Computed values

| formula | symmetry | method | volume per atom [Å3/atom] | experiment |
|---|---|---|---|---|
| ThB$_{4}$ | P4/mbm, tetragonal | DFT (r2SCAN) | 10.9 | volume 10.83 Å³/atom (diffraction) |